Simulation summary

At the DFT (PBE) level, Ce2S2Te [P-3m1, no. 164] shows a mass per unit volume of 5.450 g/cc, a mean nearest-neighbour distance of 2.901 Å, an a of 4.647 Å, a lattice parameter c of 7.690 Å and a ⟨d⟩ from the Ce site to its 4 NNs of 2.801 Å. At the DFT (PBE) level, strontium hafnate [Imma, no. 74] (remark: doubtful) shows a reciprocal of the direction-averaged inverse hole effective mass of 2.224 m₀. According to MACE-MPA-0 (machine-learned potential), CoPtNi6Si8 [Pm] has an average volume per atom of 12.4 Å3/atom. At the DFT-LDA level, Cr3FeSi4 [R3, no. 146] shows a DOS near EF (about ±0.2 eV) of 0.755 states/eV per atom, a DOS spin polarization near EF of -7.30 % and a maximum local spin moment of 0.969 Bohr magnetons. According to DFT (PBE), ordered Sc0.5Al0.5N [Pna2_1, no. 33] has an average volume per atom of 12.4 Å3/atom. At the PBE+D3(BJ) level, SnPt2S6 [P-3m1, no. 164] ((0001) in-plane biaxial strain of +2%, no out-of-plane cell relaxation) shows a mean nearest-neighbour distance of 2.473 Å, a minimum first-shell coordination distance d_min of Sn of 2.586 Å and a longest Sn–X distance (X = first-shell neighbor) of 2.586 Å. At the DFT (PBEsol) level, InGaO3 [Cm, no. 8] (biaxially strained by -1.6% in the (010) plane) shows an average volume per atom of 11.8 Å3/atom. Experiment gives unstrained InGaO3 (P63/mmc) a volume of 11.42 Å³/atom (diffraction). At the r2SCAN meta-GGA level, BiIn2GaO6 [R3, no. 146] shows a theoretical Eg (direct) of 2.707 eV.